Computed values

LAK predicts that WAl3 (I4/mmm) has a calculated band gap of 0.0 eV.
DFT (PBEsol) gives Pt₃Si (Pm3̄m) a bulk modulus of 262 GPa.
DFT (PBEsol) predicts that Fe₃PtPd₂Ni₂ (Amm2) (+0.5% biaxial strain parallel to (010)) has a net magnetic moment of 1.3 μB per atom.
vdW-DF3-opt1 gives ordered Co₃Al₂.₅Ga₁.₅ (Pm) (ordered Pm structure with 42% unlike-atom pairs) a calculated band gap of 0.0 eV.
DFT (PBEsol) predicts that InMn₄NiSe₈ (F4̄3m) has a formation energy of -0.4 eV per atom.
BLYP+D3(BJ) gives LuInTe3 (Cmc21) a hole mass (harmonic mean over directions) of 0.362 m_e.
DFT (r2SCAN) predicts that rhombohedral CaUO₄ has a calculated smallest direct gap of 2.772 eV.
hybrid DFT (HSE06) gives Nb₂Cr₃Ru (R3̄m) a calculated band gap of 0.0 eV.
DFT (r2SCAN) gives Rh₂CoPtAl₄ (R3̄m) (-1% biaxial strain parallel to (0001)) a net magnetic moment of 0.2 μB per atom.
GFN1-xTB (tight binding) predicts that Ge4SiC (P3m1) (at 5 GPa) has a volume of 19 Å³ per atom.
DFT (r2SCAN) predicts that ordered Cu₂Sn₀.₅Ge₀.₅Te₃ (Cm) has a lattice constant a of 7.398 Å, a lattice constant b of 12.83 Å, a lattice constant c of 7.397 Å, a density of 6.038 g/cm³, a mean distance to the nearest neighbour of 2.585 Å and a β of the conventional cell of 108.4 °.
PBEsol+SOC gives Na4UO5 (I4/m) (+1.5% uniaxial strain along [001]) a calculated band gap of 1.8 eV.
PBE+U predicts that Gd₃Pd₂₀P₆ (Fm3̄m) has a net magnetic moment of 0.7 μB per atom.
TASK predicts that HfZr2SiC4 (P3m1) (at 5 GPa) has a mean electron effective mass of 0.53 electron masses.
PET-OMat-S (machine-learned potential) predicts that ordered ScVSi₀.₅Ge₀.₅ (I4mm) has a volume of 17 Å³ per atom.
vdW-DF-C09 predicts that Rh₄NiAl₅ (P4/mmm) (with the lattice vectors of Co₄NiAl₅) has a density of states within about 0.2 eV of the Fermi level of 0.326 states/eV per atom.
rev-vdW-DF2 gives Ga₂Zn₂O₅ (P3̄m1) (remark: without LO-TO splitting) a highest zone-center phonon frequency of 536 cm⁻¹.
DFT (PBEsol) gives LiHg₂AlSe₄ (I4̄2m) a hole mass (harmonic mean over directions) of 0.220 m_e.
DFT (r2SCAN) predicts that LiAg₂InCl₆ (R3) has a formation energy of -1.2 eV per atom.
SevenNet-0 (machine-learned potential) gives ZnHfO3 (Amm2) a formation energy of -2.4 eV per atom.
DFT (PBEsol) gives ordered Ba₁.₅Sr₁.₅PbSi₀.₅Ge₁.₅ (C2) a formation energy of -0.6 eV per atom.
DFT (PBEsol) gives rock-salt SrO (Fm-3m) an elastic constant C44 of 54.80 GPa, a Poisson's ratio (Hill average) of 0.238, a longitudinal speed of sound in a polycrystal of 5.827 km/s, a transverse speed of sound in a polycrystal of 3.415 km/s and an elastic Debye temperature of 440.1 K. In the lab, it shows a C44 of 55.6 GPa (298 K), a Poisson's ratio of 0.21 (cubic, 293 K, polycrystal average from single-crystal data), a longitudinal speed of sound of 5.674 km/s (rock salt, single crystal, 300 K, Hill average from single-crystal constants, ultrasonic pulse), a transverse speed of sound of 3.43 km/s (rock salt, polycrystal) and a Debye temperature of 438.1 K (rock salt, 298 K, from elastic constants, Hill average of single-crystal elastic constants, ultrasonic pulse).
DFT (r2SCAN) gives TiNbCu₄Al₂ (P4/mmm) (+2% biaxial strain in (001), no Poisson relaxation) a density of states within about 0.4 eV of the Fermi level of 0.513 states/eV per atom, a spin polarisation near the Fermi level of 4.50 %, a largest spin moment on one atom of 0.758 μB and a mean in-plane stress, positive in tension of 5.770 GPa.
DFT (r2SCAN) predicts that Heusler MnNi2Sb (Fm-3m) has a volume of 14 Å³ per atom. In experiments on MnNi2Sb (Fm-3m), the volume is 13.50 Å³/atom (diffraction).
B1WC gives In₄Ga₂Se₅S (P3m1) a calculated smallest direct gap of 1.252 eV.
optB86b-vdW predicts that Nb₂Ni (Cmmm) (ordered, space group Amm2) has a density of states within about 0.4 eV of the Fermi level of 1.106 states/eV per atom.
hybrid DFT (HSE06) gives ordered LaAl₀.₅Ga₀.₅O₃ (R3̄) a volume of 11 Å³ per atom.
EAM (force field) predicts that Fe₂Co₃Pt₂Ni (Amm2) (remark: doubtful: it relaxed to a cell whose proportions differ from the given one's by over 8%) has a lowest optical phonon at the zone centre (negative if imaginary) of 91.81 cm⁻¹.
hybrid DFT (HSE06) gives Cu2Cd2SSe3 (Cmmm) (remark: doubtful: it includes the strain energy of another functional's geometry) a formation energy of -0.2 eV per atom.
DFT (PBEsol) predicts that B₃Al₅As₃Sb₅ (R3m) has an elastic constant C44 of 31.89 GPa, a Poisson's ratio (Hill average) of 0.279, a Vickers hardness (empirical estimate) of 5.336 GPa, a longitudinal speed of sound in a polycrystal of 5.010 km/s, a transverse speed of sound in a polycrystal of 2.776 km/s and an elastic Debye temperature of 325.4 K.
r2SCAN+rVV10 gives Sc₂Ti₂ReAl₃ (I4̄m2) (remark: doubtful: it includes the strain energy of another functional's geometry) a formation energy of -0.4 eV per atom.
HSE03 gives RuFeCoGa (P-42m) a calculated band gap of 0.0 eV.